Crystal, Space group, System, Method, Remark, Result, expt.
Al6Ga2PAs7, "Cm, #8", -, MACE-MPA-0 (machine-learned potential), -, polycrystalline longitudinal sound velocity 5.790 km s⁻¹; polycrystalline transverse sound velocity 3.054 km s⁻¹; elastic Debye temperature θ_D 356.9 K, -
AgAl5, C2/m, "Pd substituting for Ag, 1 in 6", DFT-PBEsol, -, energy of substitution -1.56 eV, -
Na2ClF, "P4/mmm, #123", -, DFT-r2SCAN, doubtful: it includes the strain energy of another functional's geometry, energy relative to the composition-weighted average of NaF and NaCl in their Fm-3m forms 144.6 meV/atom, -
Co2Al5, "C2/m, #12", "(110) face, 10.4 Å slab", DFT-r2SCAN, doubtful: it includes the strain energy of another functional's geometry, E_surf 1.89 J/m2, -
CdGeI4, "Pm, #6", -, vdW-DF-C09, -, calculated band gap 1.80 eV, -
FeSi-type osmium monosilicide, -, "(001) face, 9.6 Å slab", LAK, -, workfunction 4.84 eV, -
GeSi2C2Sn, "Cm, #8", "(010) face, 6.9 Å slab", DFT-PBEsol, -, calculated smallest direct gap 0.455 eV, -
NaCl-type tin(II) selenide, -, "(110) face, 4.2 Å slab", DFT-PBE, -, valence band maximum below the vacuum level 4.76 eV, "SnSe (orthorhombic (GeS-type, Pnma)): ionisation energy 4.92 eV ((100) face, XPS secondary cut-off)"
GeCr2SiSe6, "R3, #146", "two-dimensional structure, 2 ML", rVV10, -, largest atomic spin magnetic moment 2.842 μB, -
BiSbTe3, "P2/m, #10", "two-dimensional structure, 2 ML", DFT-HSE06, -, calculated smallest direct gap 0.738 eV, -
HfZr3Al4N8, P-3m1, -, PET-OMat-S (machine-learned potential), -, elastic Debye temperature θ_D 716.0 K, -
hcp yttrium, "P63/mmc, #194", -, MEAM (force field), -, average volume per atom 33.2 A^3/atom, volume 33.18 Å³/atom (diffraction)
InAl3As4, "Cm, #8", "Zn(Al) defect (site 1 of 3), dopant: Zn, 16.7%", DFT-PBEsol, -, lattice parameter along the a axis 13.57 angstrom; b lattice parameter 4.056 angstrom; c lattice constant 7.073 angstrom; average nearest-neighbor distance at the 4-coordinate dopant site 2.446 angstrom; change in average atomic volume -0.597 %, -
CoAuGeSi, "Pmn21, #31", "(100) face, 7.1 Å slab", DFT-PBEsol, -, E_surf 1.32 J/m2, -
CuGaOS, P3m1, "(11-20) surface, 5.2 Å film", DFT-PBEsol, -, average DOS within approximately ±0.2 eV of the Fermi level 0.190 states/eV per atom, -
GaAl3N4, "Cm, #8", "(010) face, 6.3 Å slab", HSE06@PBE, -, valence band maximum below the vacuum level 6.77 eV, -
RuIr, "R-3m, #166", "(11-20) face, 6.7 Å slab", PET-OMAD-S (machine-learned potential), -, E_surf 3.20 J/m2, -
Li7Pb2, "Cmmm, #65", "Cd(Pb) defect (next to 13 Li and 1 Pb), substitution level 1/8", DFT-r2SCAN, doubtful, energy of substitution 0.75 eV, -
Sc2InAlN4, "C2/m, #12", -, DFT (LDA), doubtful: it includes the strain energy of another functional's geometry, ΔH_f -1.68 eV per atom, -
Sn3STe2, "P-3m1, #164", "neutral V(Sn) defect (next to 3 S and 3 Te), 24-atom host supercell", DFT-r2SCAN, -, mean outward displacement of first-shell atoms from the defect site 0.157 angstrom; maximum change in position of a host atom 0.385 angstrom, -
In2AlP2As, P3m1, "(11-20) surface, 4.2 Å film", DFT-PBE, -, E_surf 0.49 J/m2, -
AlN (aluminium nitride), "F-43m, #216", "neutral N(i) defect, 32-atom host supercell", DFT-r2SCAN, doubtful, largest atomic spin magnetic moment 0.479 μB, -
In2GaAs3, "P3m1, #156", "Sn(In) defect (site 1 of 2), substitution level 1/8", DFT-PBE, doubtful, energy of substitution 0.58 eV, -
KYS2, R-3m, "(11-20) surface, 4.0 Å film", HSE06@PBE, -, valence band maximum below the vacuum level 6.04 eV, -
SnGeO4, "I41md, #109", "(110) face, 9.2 Å slab", DFT-PBEsol, -, mean nearest-neighbour (NN) spacing 1.901 angstrom; extent of the slab's atomic coordinates along the surface normal 8.977 angstrom; separation of the closest pair of atoms 1.823 angstrom, -
MoFe2B4, "Immm, #71", "(001) face, 6.2 Å slab", DFT-r2SCAN, doubtful, workfunction 4.30 eV, -
Si2CGe, "P3m1, #156", "Bi(Ge) defect, substitution level 1/9", PET-MAD-S 1.6 (machine-learned potential), -, energy of substitution 2.87 eV, -
B20 cobalt monosilicide, "P213, #198", "(001) face, 4.4 Å slab", PET-OMat-S (machine-learned potential), -, E_surf 1.91 J/m2, -
BaSiGe, I41md, -, optB88-vdW, -, calculated band gap 0.00 eV, -
Be4Te3Se, P-43m, -, DFT-PBEsol, -, average high-frequency dielectric constant 7.256; direction-averaged n(0) 2.694; birefringence n_∥ − n_⊥ relative to the optic axis 0.000, -
Cs2HI, "P4/mbm, #127", -, DFT-PBE, -, K_0 8 GPa, -
SrMgHfTiO6, "Pmmm, #47", -, LAK, doubtful: it includes the strain energy of another functional's geometry, energy relative to the composition-weighted average of Sr2HfTiO6 and Mg2HfTiO6 in their P4/mmm forms 2.965 meV/atom, -